DFT results

According to DFT (r2SCAN), La2CrO6 [C2/c] has a lattice thermal conductivity along the a axis at room temperature from the Boltzmann transport equation with r2SCAN of 1.50 W/mK, a κ_L along b at room temperature (r2SCAN, phonon BTE) of 2.27 W/mK, a lattice thermal conductivity along [001] at room temperature obtained by solving the BTE with r2SCAN force constants of 2.62 W/mK, a phonon mean free path at which the normalized cumulative κ_L reaches 0.5 (BTE with r2SCAN, T = 300 K) of 10.4 nm, an isotopically pure average lattice thermal conductivity at room temperature (r2SCAN, BTE) of 2.10 W/mK and a fractional four-phonon contribution to the inverse lifetime of heat-carrying phonons at room temperature from Boltzmann transport theory at the r2SCAN level of 21.1 %.
According to DFT (r2SCAN), the (10-1) surface of monoclinic Nb6C5 [C2/m] has a work function Φ of 3.66 eV.
According to r2SCAN+rVV10, AgTe5 [P-1] has a mean atomic volume of 29.6 Å³ per atom.
According to DFT (r2SCAN), NbSbSi [P4/nmm] has a formation energy of -0.46 eV per atom.
According to DFT (r2SCAN), the (31-1) surface of Fe5B2 [C2/c] has a surface energy of 2.66 J/m^2.
According to strained cells' levels (r2SCAN, without spin-orbit coupling), Cu2GeS2Se2Zn [Pmn2_1] has a CBM deformation potential E_def of 6.1 eV.
According to r2SCAN+U, Ga2Ti2O7 [P-1] has a mean atomic volume of 11.5 Å³ per atom.
According to DFT (r2SCAN), SiY2 [Cmcm] has an electrical resistivity due to phonon scattering at room temperature in the direction of highest conductivity (r²SCAN plus any spin-orbit coupling correction) of 46.53 μΩ·cm.
According to r2SCAN+rVV10, a (112)-oriented surface of In4SbSe3 [I4/mmm] has a work function Φ of 4.18 eV.
In the lab, VO2 (C2/m) shows a density of 4.05 g/cm³ (VO2(B)). In the lab, VO2 (P21/c) shows a cohesive energy of 5.96 eV per atom (heats of formation). According to DFT (r2SCAN), B-phase vanadium(IV) oxide has a ρ of 4.07 g/cm3, a signed distance to the hull of all other phases (positive above) of -11 meV atom⁻¹ and a cohesive energy E_c of 6.07 eV per atom.
At the r2SCAN+rVV10, for the best-conducting or the mean polarisation level, Ac3Se2Sn [C2/c] (remark: above a zero of ε1 at 1.00 eV that is too damped to count) shows a first plasmon energy E_p (best-conducting or mean polarisation) of 11.72 eV.
At the DFT (r2SCAN) level, AuGaSm [Pnma] shows a superconducting gap variation over the Fermi surface (r2SCAN) of 33 %, an intrinsic coherence length ξ_0 from r²SCAN of 374 nm, a London magnetic penetration depth of the defect-free crystal from r2SCAN of 67 nm, a λ_ep⟨(ħω)²⟩ with the r²SCAN functional of 68 meV² and an ω_ln of 9.7 meV.
At the Boltzmann equation in r2SCAN+rVV10 level, InS3Y [P2_1/m] shows an average phonon linewidth-to-frequency ratio at room temperature from the Boltzmann transport equation with r2SCAN of 4.66 %.
According to r2SCAN+rVV10, a (120)-oriented surface of AuOY3 [Pnma] has a surface energy of 1.46 J/m^2.
According to DFT (r2SCAN), GaN2Ti4 [Cmcm] has a formation energy of -1.38 eV per atom.
According to DFT (r2SCAN), calcium monoaluminate [Cmcm] has a lattice thermal conductivity along the a axis at room temperature from the Boltzmann transport equation with r2SCAN of 7.22 W/mK, a κ_L along b at room temperature (r2SCAN, phonon BTE) of 3.37 W/mK, a lattice thermal conductivity along [001] at room temperature obtained by solving the BTE with r2SCAN force constants of 5.03 W/mK, a phonon mean free path at which the normalized cumulative κ_L reaches 0.5 (BTE with r2SCAN, T = 300 K) of 4.0 nm, an isotopically pure average lattice thermal conductivity at room temperature (r2SCAN, BTE) of 5.21 W/mK and a fractional four-phonon contribution to the inverse lifetime of heat-carrying phonons at room temperature from Boltzmann transport theory at the r2SCAN level of 13.7 %.
According to Boltzmann equation in r2SCAN+rVV10, AuTe3Y4 [Cmmm] (remark: without scattering by electrons; metallic, and in good metals electrons carry most of the heat; the lattice part leaves out scattering by electrons, so may be too high) has a ratio of maximum to minimum directional lattice thermal conductivity at room temperature from the Boltzmann transport equation with the r2SCAN functional of 1.34, a worst-direction phonon thermal conductivity k_ph at room temperature (Boltzmann transport, r2SCAN) of 7.40 W/mK and a mean phonon thermal conductivity κ_ph at room temperature calculated using r2SCAN with van der Waals corrections of 8.93 W/mK.
At the r2SCAN with the coupling to phonons level, LaZn2 [Imma] shows a r2SCAN electronic specific heat coefficient γ, including any spin-orbit correction of 13.05 mJ/(mol K²).
At the HSE06, of the electrons alone, at long wavelengths level, IKO6Ti [P312] shows a n_max − n_min of 0.363 and a refr. index of 1.769.
At the DFT (r2SCAN) level, BaO5Sn2 [Pbam] shows a formation energy of -2.18 eV per atom.
At the hybrid DFT (HSE06) level, In3S6Sb [P2_1/m] shows a minimum direct CB1–CB2 splitting near the CBM (HSE06, up to 5 eV) of 0.27 eV.
Measurements on Ni3Sb4Zr3 (I-43d) find a volume of 18.60 Å³/atom (295 K, diffraction). At the DFT-PBEsol level, Ni3Sb4Zr3 [I-43d] shows a mean atomic volume of 18.3 Å³ per atom.
At the DFT (r2SCAN) level, a (111)-oriented surface of Mo3NPd2 [P4_132] shows a surface energy of 2.55 J/m^2.
At the DFT (r2SCAN) level, CoS6Ti3 [R-3] shows an incompressibility of 71 GPa.
At the Boltzmann equation in r2SCAN+rVV10 level, Al2InP3 [Cc] shows a ratio of maximum to minimum directional lattice thermal conductivity at room temperature from the Boltzmann transport equation with the r2SCAN functional of 1.21, a worst-direction phonon thermal conductivity k_ph at room temperature (Boltzmann transport, r2SCAN) of 21.52 W/mK, a mean relative phonon linewidth at room temperature (dispersion-corrected r2SCAN) of 0.5 % and a lattice thermal conductivity (κ_xx + κ_yy + κ_zz)/3 at room temperature (r2SCAN, BTE) of 24.27 W/mK.
According to Boltzmann equation in r2SCAN, Cu2Ga2Te3S [C2] has a ratio of coherence conductivity κ_c to total lattice thermal conductivity κ_L at room temperature (BTE with the r2SCAN functional) of 0.94 %, a ratio of maximum to minimum directional lattice thermal conductivity at room temperature from the Boltzmann transport equation with the r2SCAN functional of 1.08, a worst-direction phonon thermal conductivity k_ph at room temperature (Boltzmann transport, r2SCAN) of 6.92 W/mK, an average phonon linewidth-to-frequency ratio at room temperature from the Boltzmann transport equation with r2SCAN of 1.48 % and a lattice thermal conductivity (κ_xx + κ_yy + κ_zz)/3 at room temperature (r2SCAN, BTE) of 7.11 W/mK.
According to r2SCAN+U, lepidocrocite (iron(III) oxyhydroxide) [Cmcm] has a total magnetic moment per atom of 0.00 Bohr magnetons per atom.
At the DFT (r2SCAN) level, Th5GeSe4 [Immm] shows a ρ of 9.63 g/cm3, a signed distance to the hull of all other phases (positive above) of 5 meV atom⁻¹, a cohesive energy E_c of 5.97 eV per atom and an electronic density of states at the Fermi level N(E_F) of 0.64 per eV per atom.
According to Meep, on r2SCAN+D4, Bi4SeTe2 [P-3m1] has an ER of the wire-grid polarizer (WGP) at 248 nm of 17.4 dB and a WGP transmission T (λ = 248 nm) of 46 %.
According to r2SCAN, from the optical spectrum, AsZr3 [P4_2/n] has an intraband plasma frequency of 1.57 eV.
According to DFT (r2SCAN), Ca2IrO4 [P-62m] (remark: only rough, in a semimetal) has an E_p,mid/E_p,max of the three principal plasma energies of 0.27.
According to DFT (r2SCAN), the (001) surface of V2SiO5 [I41/amd] has an IP of 4.68 eV.